DFT results

* Cu1 H2 Si1 Sr2 [R3m]: r2SCAN V/N 19.6 A^3/atom
* C1 N1 Na1 O1 [Pnma]: r2SCAN V/N 13.7 A^3/atom
* yttrium copper sulfide YCuS<sub>2</sub> [P3m1]: r²SCAN+rVV10 V/N 20.0 A^3/atom; vs lab value: YCuS2 (Pnma): volume = 21.06 Å³/atom (diffraction)
* strontium cadmium silicide SrCd<sub>2</sub>Si<sub>2</sub> [I4/mmm]: r2SCAN V/N 22.5 A^3/atom
* Ba1 O3 Sb1 [Fm-3m]: r2SCAN V/N 15.3 A^3/atom
* 1T-Nb<sub>2</sub>CS<sub>2</sub> [P-3m1]: r2SCAN V/N 16.6 A^3/atom; vs lab value: volume = 15.82 Å³/atom (diffraction)
* LiBr<sub>3</sub>·2H<sub>2</sub>O [P1]: r²SCAN+rVV10 V/N 15.9 A^3/atom
* Na2ZnGeSe4 [I-4]: r²SCAN+rVV10 V/N 25.7 A^3/atom
* SrPo6Te2 [P4/nmm]: r2SCAN V/N 37.0 A^3/atom
* Br1 I1 Te2 [C2/m]: HSE06+D3 V/N 34.7 A^3/atom
* Li2SrGeO4 [Pmn21]: r2SCAN V/N 12.2 A^3/atom
* lanthanum tin antimonide La<sub>6</sub>SnSb [Fm-3m]: PBE V/N 31.8 A^3/atom
* PdIn [Pm-3m]: PBEsol V/N 17.1 A^3/atom
* ZnIn2Se4 [Amm2]: optB86b-vdW V/N 27.4 A^3/atom; vs lab value: ZnIn2Se4 (I-4): volume = 26.60 Å³/atom (diffraction)
* cesium mercury niobium telluride CsHgNbTe<sub>4</sub> [I-4]: r2SCAN V/N 40.0 A^3/atom
* potassium titanium chloride K<sub>2</sub>TiCl<sub>6</sub> [I4/m]: r2SCAN V/N 26.5 A^3/atom; vs lab value: K2TiCl6 (Fm-3m): volume = 26.08 Å³/atom (diffraction)